Sn₂Cd₂Sr (I4/mmm) by MS-B86bl (remark: doubtful: it includes the strain energy of another functional's geometry) → formation energy from the elements -0.3 eV/atom
CdRb₂F₂Cl₂ (I4/mmm), P = 3 GPa by DD-RSH-CAM+SOC → computed minimum direct energy gap 8.134 eV
TiHfZn₂N₄ (P2/m) by DFT-HSE06 → computed VBM–CBM gap 1.8 eV
ZnCa₄ (I4/mmm) by PET-OMAD-S (machine-learned potential) → wavenumber of the lowest-lying optical phonon at the Brillouin zone centre (negative if imaginary) 65.36 1/cm
NbW₂TiSi₄ (Pmm2) by DFT-PBEsol → wavenumber of the lowest-lying optical phonon at the Brillouin zone centre (negative if imaginary) 58.91 1/cm, electron-phonon coupling strength λ 0.605, conduction-electron mean free path at room temperature 4.639 nm
Mg2Zn2Se3Te (Cm) by TASK → CBM effective mass 0.23 m_e
ScZr2Al (P4/mmm) by MS2 → DOS within ~0.2 eV of EF 1.011 states/eV per atom
Ni₂Pd (Fmmm) by DFT-PBEsol → magnetization M 0.5 Bohr magnetons per atom
NiHfTi₂ (P4/mmm) by HISS → computed VBM–CBM gap 0.0 eV
Zn₂Hg₂CdSe₅ (I4̄m2) by PET-OMat-S (machine-learned potential) → G_VRH 18.64 GPa, polycrystalline Young's modulus (Hill) 49.41 GPa, elastic constant C11 76.39 GPa, elastic constant C12 24.36 GPa, elastic constant C13 40.00 GPa, elastic constant C33 63.10 GPa
ordered Hf₃Te₀.₅Se₁.₅ (Amm2), +0.5% isotropic strain within the (001) plane by DFT (LDA) → DOS within ~0.2 eV of EF 0.389 states/eV per atom
Ni₂Cu₂Ti (I4/mmm), constrained to the TiCu₂Al₂ lattice by PBEsol+DMFT → computed VBM–CBM gap 0.0 eV
Al₄CO₄ (aluminium tetraoxycarbide) (Cmc2₁) by PBEsol+D3 → computed minimum direct energy gap 3.936 eV
YInS2 (R3m) by TASK → CBM effective mass 0.59 m_e
delafossite CoPdO₂ (R3̄m), +1.6% isotropic strain within the (101̄0) plane by DFT-PBEsol → computed VBM–CBM gap 0.0 eV; vs experiment: unstrained CoPdO2 (delafossite, R-3m): band gap 0 eV (metallic, no gap)
In3Ga2Al2Sb7 (R3m) by DFT-PBEsol → elastic constant C44 22.19 GPa, polycrystalline Poisson's ratio ν (Hill average) 0.281, calculated Vickers hardness (empirical relation) 3.667 GPa, polycrystalline longitudinal sound velocity 3.893 km s⁻¹, isotropic aggregate VS 2.147 km s⁻¹, elastic Debye temperature θD 226.0 K